Calculated properties

Al2 Cu1 Pt3 (P3m1, no. 156); r²SCAN; volume: 14.7 Å³ per atom
Ru3 Ti4 W1 (P4/mmm, no. 123); SevenNet-l3i5 (machine-learned potential); volume: 15.1 Å³ per atom
B1 Cu1 Ti1 (Cmcm, no. 63), -1.5% (001) biaxial strain; LDA; volume: 10.1 Å³ per atom
CuAl (P6/mmm); HSE; volume: 15.2 Å³ per atom [measured: CuAl (C2/m): volume = 14.03 Å³/atom (diffraction)]
Ag1 Ba1 La2 (P4mm, no. 99); optPBE-vdW; volume: 36.7 Å³ per atom
Al1 Mg1 Ni2 (P4/mmm, no. 123), uniaxial [110] strain of +2.25%; mBEEF; volume: 12.7 Å³ per atom
Se1 Sr4 Te3 (Cmmm, no. 65); r2SCAN+rVV10; volume: 35.3 Å³ per atom
As4 Cd1 Ge1 Hg1 Sn1 (I-4, no. 82); GGA-PBEsol; volume: 26.6 Å³ per atom